First-principles data

When tetragonal ZnGaAlSe$_{4}$ [I$\bar{4}$] is calculated with SevenNet-0 (machine-learned potential), the volume is 25.0 Å³/atom. We ran DFT (r2SCAN) on tetragonal Mo$_{2}$N (dimolybdenum nitride) [I4$_{1}$/amd] (biaxially strained by +2.4% in the (001) plane) and found that its volume is 12.3 Å³/atom. Experiment gives unstrained Mo2N (I41/amd) a volume of 11.76 Å³/atom (diffraction). When IrO2 [P42/mnm] is calculated with DFT (r2SCAN), the volume is 10.6 Å³/atom. In the lab, it shows a volume of 10.68 Å³/atom (diffraction). When hexagonal Ag$_{4}$CuAl$_{5}$ [P$\bar{6}$m2] is calculated with DFT-PBEsol, the volume is 15.7 Å³/atom. We ran DFT-PBEsol on ζ-FeZn$_{13}$ (biaxially strained by -0.8% in the (001) plane) and found that its volume is 13.6 Å³/atom. As measured, unstrained FeZn13 (C2/m) has a volume of 14.66 Å³/atom (293 K, diffraction). When orthorhombic CuSe$_{2}$NbO$_{7}$ [Cmcm] is calculated with MACE-MPA-0+D3(BJ) (machine-learned potential), the volume is 13.6 Å³/atom. When PdIr3SiGe3 [Pm] is calculated with DFT-PBEsol, the volume is 15.2 Å³/atom. We ran DFT-PBEsol on VAsBr [Cmmm] and found that its volume is 20.7 Å³/atom. When Ag2Sn3 [P-3m1] (-3% uniaxial strain along [11-20]) is calculated with DFT-PBE, the volume is 25.2 Å³/atom. When Sn4S2SeTe [C2/m] is calculated with DFT (LDA), the volume is 25.9 Å³/atom. When monoclinic Zr$_{2}$TiPtSi$_{4}$ [Pm] (biaxially strained by +1% in the (100) plane) is calculated with DFT (r2SCAN), the volume is 16.3 Å³/atom. We ran DFT-PBE on Nb3Rh3Co2 [Pbam] and found that its volume is 14.7 Å³/atom. When Pb2TlNbO6 [Amm2] is calculated with DFT-PBEsol, the volume is 15.3 Å³/atom. When tetragonal HfVO$_{4}$ [I$\bar{4}$m2] (input structure in space group I$\bar{4}$m2) is calculated with DFT-PBEsol, the volume is 12.2 Å³/atom. We ran DFT (r2SCAN) on rhombohedral Hf$_{2}$CN [R$\bar{3}$m] and found that its volume is 12.0 Å³/atom. We ran DFT (LDA) on tetragonal Ba$_{2}$BiTaO$_{6}$ [P4/mmm] (at a pressure of 16 GPa) and found that its volume is 13.9 Å³/atom. When FeMoPBi [Pm] is calculated with vdW-DF-C09, the volume is 16.6 Å³/atom. We ran PET-OMat-S (machine-learned potential) on HfPdSi [Pnma] and found that its volume is 16.3 Å³/atom. Experiment gives HfPdSi (Pnma) a volume of 16.05 Å³/atom (diffraction). We ran PET-OMat-S (machine-learned potential) on γ-TiCu [P4/nmm] and found that its volume is 14.3 Å³/atom. Experimentally, it has a volume of 14.22 Å³/atom (diffraction). When rutile niobium dioxide is calculated with DFT-PBE, the volume is 12.0 Å³/atom. As measured, NbO2 (I41/a) has a volume of 11.59 Å³/atom (diffraction). When titanium dioxide-II (uniaxially strained by +1% along [001]) is calculated with vdW-DF-C09, the volume is 10.2 Å³/atom. When unstrained TiO2 (P42/mnm) is measured, the volume is 10.41 Å³/atom (diffraction). When trigonal WMo$_{2}$ [P$\bar{3}$m1] is calculated with DFT (r2SCAN), the volume is 15.7 Å³/atom. We ran SevenNet-0+D3(BJ) (machine-learned potential) on Cs2CdS2O6 [R-3m] and found that its volume is 17.3 Å³/atom. When orthorhombic SiO$_{2}$ (silica) [C222$_{1}$] (biaxially strained by -1.5% in the (100) plane) is calculated with DFT-PBEsol, the volume is 14.8 Å³/atom. When unstrained SiO2 (C2221) is measured, the volume is 15.08 Å³/atom (diffraction). When HfCo3P2 [P6/mmm] is calculated with DFT-PBEsol, the volume is 12.0 Å³/atom. We ran RPBE on Hf2SrBaO6 [Pmm2] and found that its volume is 14.8 Å³/atom. We ran PET-MAD-S 1.6 (machine-learned potential) on rhombohedral ScInN$_{2}$ [R$\bar{3}$m] (uniaxially strained by -0.75% along [0001]) and found that its volume is 11.8 Å³/atom. When trigonal Y$_{2}$InN$_{3}$ [P$\bar{3}$m1] is calculated with DFT-PBEsol, the volume is 13.7 Å³/atom. When monoclinic TaNbO$_{5}$ [P2/m] is calculated with DFT-PBEsol, the volume is 17.3 Å³/atom. We ran DFT (LDA) on CsRbCl2 [P-3m1] (+2% biaxial strain in the (0001) plane) and found that its volume is 35.8 Å³/atom. When trigonal Cr$_{5}$FeSe$_{3}$Te$_{3}$ [P3m1] is calculated with PET-OMat-S (machine-learned potential), the volume is 20.8 Å³/atom. We ran PET-MAD-S 1.6 (machine-learned potential) on AgNaF2 [R-3m] and found that its volume is 13.3 Å³/atom.